DFT results

Within GGA-PBE, La2FeAlO6 [I4/m] (-1.5% biaxial strain in the (110) plane) is found to have a lattice parameter c of 7.641 Å.

Within PBE+D3(BJ), trigonal Sn3S5Se [P3m1, #156] (remark: doubtful) is found to have a lattice parameter c of 17.51 Å.

LaLuAl2O6 [I-42m] (+1.2% biaxial strain in the (100) plane) was studied in GGA-PBEsol, where its lattice parameter c equals 7.607 Å, its volumetric mass density equals 7.342 g cm⁻³, its mean distance to the closest neighbouring atom equals 1.998 Å, its minimum distance from O to its nearest neighbors equals 1.900 Å, its longest O–X distance (X = first-shell neighbor) equals 1.913 Å and its lattice strain perpendicular to the (100) planes equals -0.802 %.

Within GGA-PBEsol, rhombohedral Fe2Ni5 [R-3m, #166] (+0.75% biaxial strain parallel to (11-20)) is found to have a lattice parameter c of 42.85 Å, a volumetric mass density of 8.981 g cm⁻³, a mean distance to the closest neighbouring atom of 2.445 Å, a minimum distance from Fe to its nearest neighbors of 2.445 Å, a longest Fe–X distance (X = first-shell neighbor) of 2.594 Å and a lattice strain perpendicular to the (11-20) planes of -0.558 %.

tetragonal SiO2 [I-4, #82] (-0.75% biaxial strain parallel to (110)) was studied in GGA-PBE, where its lattice parameter c equals 5.048 Å, its volumetric mass density equals 2.034 g cm⁻³, its mean distance to the closest neighbouring atom equals 1.623 Å, its minimum distance from O to its nearest neighbors equals 1.621 Å, its longest O–X distance (X = first-shell neighbor) equals 1.629 Å and its lattice strain perpendicular to the (110) planes equals 0.153 %. In the lab, unstrained SiO2 (amorphous, fused quartz fiber) shows a density of 2.2 g/cm³.

hexagonal LuAlO3 [P63/mmc, #194] (-1% biaxial strain parallel to (10-10)) was studied in r²SCAN, where its lattice parameter c equals 11.37 Å, its volumetric mass density equals 7.393 g cm⁻³, its mean distance to the closest neighbouring atom equals 1.913 Å, its minimum distance from Al to its nearest neighbors equals 1.807 Å, its longest Al–X distance (X = first-shell neighbor) equals 1.964 Å and its lattice strain perpendicular to the (10-10) planes equals 1.015 %. Experimentally, unstrained LuAlO3 (P63/mmc) has a = 3.614, c = 10.5 Å. Experimentally, unstrained LuAlO3 (perovskite, Pnma) has a density of 8.34 g/cm³ (single crystal).

PtTe2 [P-3m1] (-2% biaxial strain in the (10-10) plane) was studied in PBE+D3(BJ), where its lattice parameter c equals 4.999 Å, its volumetric mass density equals 10.58 g cm⁻³, its mean distance to the closest neighbouring atom equals 2.689 Å, its minimum distance from Te to its nearest neighbors equals 2.689 Å, its longest Te–X distance (X = first-shell neighbor) equals 2.709 Å and its lattice strain perpendicular to the (10-10) planes equals 1.508 %. Experimentally, unstrained PtTe2 (CdI2 type, P-3m1) has a = 4.01, c = 5.201 Å. Experimentally, unstrained PtTe2 (moncheite, P-3m1) has a density of 10.16 g/cm³.

Within GGA-PBEsol, CsPbBr2I [P4/mmm] (Pmmm order) is found to have a lattice parameter c of 5.867 Å, a volumetric mass density of 4.827 g cm⁻³ and a mean distance to the closest neighbouring atom of 3.216 Å.

tetragonal Ba2SnPbO6 [P4/mmm, #123] (-2% biaxial strain parallel to (100)) was studied in GGA-PBEsol, where its lattice parameter c equals 8.242 Å, its volumetric mass density equals 8.020 g cm⁻³, its mean distance to the closest neighbouring atom equals 2.219 Å, its minimum distance from Ba to its nearest neighbors equals 2.884 Å, its longest Ba–X distance (X = first-shell neighbor) equals 2.988 Å and its lattice strain perpendicular to the (100) planes equals 1.184 %.

hexagonal B2NSb [P-6m2, #187] was studied in r2SCAN+rVV10 (remark: doubtful: two programs disagree under rev-vdW-DF2), where its lattice parameter c equals 7.427 Å.

hexagonal Ta4Ru2C3N3 [P-62m, #189] (-3% biaxial strain parallel to (10-10)) was studied in GGA-PBEsol, where its lattice parameter c equals 5.508 Å, its volumetric mass density equals 13.71 g cm⁻³, its mean distance to the closest neighbouring atom equals 2.136 Å, its minimum distance from N to its nearest neighbors equals 2.129 Å, its longest N–X distance (X = first-shell neighbor) equals 2.262 Å and its lattice strain perpendicular to the (10-10) planes equals 2.313 %.

GeZrO3 [P4mm] was studied in GGA-PBE (remark: doubtful), where its lattice parameter c equals 4.461 Å.

Within PBE+D3(BJ), tetragonal AlPS4 [P-42c, #112] (remark: doubtful) is found to have a lattice parameter c of 8.667 Å.

Within GGA-PBEsol, rhombohedral Pb4SSe3 [R-3m, #166] (under uniaxial strain of +2% in the [11-20] direction) is found to have a lattice parameter c of 41.58 Å, a volumetric mass density of 8.169 g cm⁻³, a mean distance to the closest neighbouring atom of 3.011 Å, a minimum distance from S to its nearest neighbors of 2.960 Å, a longest S–X distance (X = first-shell neighbor) of 2.985 Å and an average transverse strain of -0.648 %.

Within GGA-PBEsol, tetragonal Li4NH [I41/a, #88] (+2% biaxial strain parallel to (100)) is found to have a lattice parameter c of 10.01 Å, a volumetric mass density of 1.227 g cm⁻³, a mean distance to the closest neighbouring atom of 1.943 Å, a minimum distance from Li to its nearest neighbors of 1.922 Å, a longest Li–X distance (X = first-shell neighbor) of 2.191 Å and a lattice strain perpendicular to the (100) planes of -1.896 %. As measured, unstrained Li4NH (tetragonal low-temperature phase, I41/a) has a = 4.886, c = 9.918 Å (298 K, powder XRD).

rhombohedral Mg2Zn3S5 [R3m, #160] (+3% biaxial strain parallel to (0001)) was studied in GGA-PBEsol, where its lattice parameter c equals 46.57 Å, its volumetric mass density equals 3.160 g cm⁻³, its mean distance to the closest neighbouring atom equals 2.368 Å, its minimum distance from Mg to its nearest neighbors equals 2.428 Å, its longest Mg–X distance (X = first-shell neighbor) equals 2.454 Å and its lattice strain perpendicular to the (0001) planes equals -2.117 %.

Within GGA-PBE, hexagonal MnS [P63/mmc, #194] (under uniaxial strain of -1.6% in the [11-20] direction) is found to have a lattice parameter c of 5.939 Å, a volumetric mass density of 4.544 g cm⁻³, a mean distance to the closest neighbouring atom of 2.508 Å, a minimum distance from S to its nearest neighbors of 2.508 Å and a longest S–X distance (X = first-shell neighbor) of 2.529 Å. As measured, unstrained MnS (Fm-3m) has a density of 3990 kg/m³ (298 K).

2H-ScCuO2 [P63/mmc, #194] (-1.2% biaxial strain parallel to (10-10)) was studied in GGA-PBEsol, where its lattice parameter c equals 11.15 Å, its volumetric mass density equals 4.720 g cm⁻³, its mean distance to the closest neighbouring atom equals 1.869 Å, its minimum distance from O to its nearest neighbors equals 1.796 Å, its longest O–X distance (X = first-shell neighbor) equals 1.796 Å and its lattice strain perpendicular to the (10-10) planes equals 1.016 %. Experimentally, unstrained ScCuO2 (P63/mmc) has a = 3.216, c = 11.409 Å (11 K, diffraction).

rhombohedral SrMgS2 [R-3m, #166] (under uniaxial strain of +2% in the [11-20] direction) was studied in GGA-PBE, where its lattice parameter c equals 19.47 Å, its volumetric mass density equals 3.216 g cm⁻³, its mean distance to the closest neighbouring atom equals 2.739 Å, its minimum distance from Mg to its nearest neighbors equals 2.668 Å, its longest Mg–X distance (X = first-shell neighbor) equals 2.736 Å and its average transverse strain equals -0.536 %.

tetragonal TaTiRu2 [P4/mmm, #123] (+1.5% biaxial strain parallel to (100)) was studied in GGA-PBEsol, where its lattice parameter c equals 6.348 Å, its volumetric mass density equals 11.92 g cm⁻³, its mean distance to the closest neighbouring atom equals 2.675 Å, its minimum distance from Ti to its nearest neighbors equals 2.657 Å, its longest Ti–X distance (X = first-shell neighbor) equals 2.657 Å and its lattice strain perpendicular to the (100) planes equals -1.357 %.

Within rev-vdW-DF2, trigonal Mo4SSeTe6 [P3m1, #156] (+1% biaxial strain parallel to (10-10)) is found to have a lattice parameter c of 27.72 Å, a volumetric mass density of 7.245 g cm⁻³, a mean distance to the closest neighbouring atom of 2.650 Å, a minimum distance from Mo to its nearest neighbors of 2.463 Å, a longest Mo–X distance (X = first-shell neighbor) of 2.740 Å and a lattice strain perpendicular to the (10-10) planes of -0.319 %.

Within GGA-PBE, TaMoIn6 [P4/mmm] (+1.5% biaxial strain in the (100) plane) is found to have a lattice parameter c of 9.532 Å, a volumetric mass density of 9.408 g cm⁻³, a mean distance to the closest neighbouring atom of 2.991 Å, a minimum distance from Ta to its nearest neighbors of 2.991 Å, a longest Ta–X distance (X = first-shell neighbor) of 3.244 Å and a lattice strain perpendicular to the (100) planes of -1.445 %.

Within GGA-PBEsol, trigonal CsRbSnF6 [P3m1, #156] (-1% biaxial strain parallel to (10-10)) is found to have a lattice parameter c of 4.859 Å, a volumetric mass density of 4.667 g cm⁻³, a mean distance to the closest neighbouring atom of 2.211 Å, a minimum distance from Sn to its nearest neighbors of 1.989 Å, a longest Sn–X distance (X = first-shell neighbor) of 1.995 Å and a lattice strain perpendicular to the (10-10) planes of 0.838 %.

rhombohedral CdIn4As4S [R3m, #160] (+1% biaxial strain parallel to (10-10)) was studied in r²SCAN, where its lattice parameter c equals 53.02 Å, its volumetric mass density equals 5.299 g cm⁻³, its mean distance to the closest neighbouring atom equals 2.609 Å, its minimum distance from As to its nearest neighbors equals 2.621 Å, its longest As–X distance (X = first-shell neighbor) equals 2.678 Å and its lattice strain perpendicular to the (10-10) planes equals -0.777 %.

Within GGA-PBEsol, rhombohedral GaAlB3N5 [R3m, #160] (-0.75% biaxial strain parallel to (11-20)) is found to have a lattice parameter c of 34.31 Å, a volumetric mass density of 4.271 g cm⁻³, a mean distance to the closest neighbouring atom of 1.615 Å, a minimum distance from Ga to its nearest neighbors of 1.823 Å, a longest Ga–X distance (X = first-shell neighbor) of 1.880 Å and a lattice strain perpendicular to the (11-20) planes of 0.421 %.

Within GGA-PBEsol, tetragonal Pb2ZrNbO6 [P4/mmm, #123] (under uniaxial strain of +1.2% in the [100] direction) is found to have a lattice parameter c of 4.090 Å, a volumetric mass density of 8.404 g cm⁻³, a mean distance to the closest neighbouring atom of 2.186 Å, a minimum distance from Pb to its nearest neighbors of 2.865 Å, a longest Pb–X distance (X = first-shell neighbor) of 2.927 Å and an average transverse strain of -0.522 %.

tetragonal Ni5Zn2Al3 [P4/mmm, #123] (+1% biaxial strain parallel to (100)) was studied in GGA-PBE, where its lattice parameter c equals 14.92 Å, its volumetric mass density equals 6.891 g cm⁻³, its mean distance to the closest neighbouring atom equals 2.497 Å, its minimum distance from Zn to its nearest neighbors equals 2.519 Å, its longest Zn–X distance (X = first-shell neighbor) equals 3.009 Å and its lattice strain perpendicular to the (100) planes equals -1.491 %.

Within GGA-PBE, tetragonal NaCuO [I4/mmm, #139] (-3% biaxial strain parallel to (100)) is found to have a lattice parameter c of 4.604 Å, a volumetric mass density of 3.758 g cm⁻³, a mean distance to the closest neighbouring atom of 2.004 Å, a minimum distance from Cu to its nearest neighbors of 1.846 Å, a longest Cu–X distance (X = first-shell neighbor) of 1.849 Å and a lattice strain perpendicular to the (100) planes of 2.400 %. As measured, unstrained NaCuO (I4/mmm) has a = 8.87, c = 4.67 Å (diffraction).

tetragonal In4GaPAs4 [I4mm, #107] (under uniaxial strain of -4.5% in the [100] direction) was studied in GGA-PBE, where its lattice parameter c equals 28.32 Å, its volumetric mass density equals 6.434 g cm⁻³, its mean distance to the closest neighbouring atom equals 2.735 Å, its minimum distance from P to its nearest neighbors equals 2.532 Å, its longest P–X distance (X = first-shell neighbor) equals 2.858 Å and its average transverse strain equals 1.675 %.

tetragonal Sr2CdFeO4 [I4/mmm, #139] (-1.6% biaxial strain parallel to (100)) was studied in GGA-PBEsol, where its lattice parameter c equals 6.590 Å, its volumetric mass density equals 6.142 g cm⁻³, its mean distance to the closest neighbouring atom equals 2.099 Å, its minimum distance from Cd to its nearest neighbors equals 2.223 Å, its longest Cd–X distance (X = first-shell neighbor) equals 2.223 Å and its lattice strain perpendicular to the (100) planes equals 0.770 %.

tetragonal Ba3SnTi2O9 [P4/mmm, #123] (-1% biaxial strain parallel to (100)) was studied in GGA-PBE, where its lattice parameter c equals 12.06 Å, its volumetric mass density equals 6.393 g cm⁻³, its mean distance to the closest neighbouring atom equals 2.165 Å, its minimum distance from Sn to its nearest neighbors equals 2.019 Å, its longest Sn–X distance (X = first-shell neighbor) equals 2.109 Å and its lattice strain perpendicular to the (100) planes equals 0.724 %.

Within GGA-PBEsol, trigonal AgCuSn2 [P-3m1, #164] (remark: doubtful) is found to have a lattice parameter c of 15.85 Å.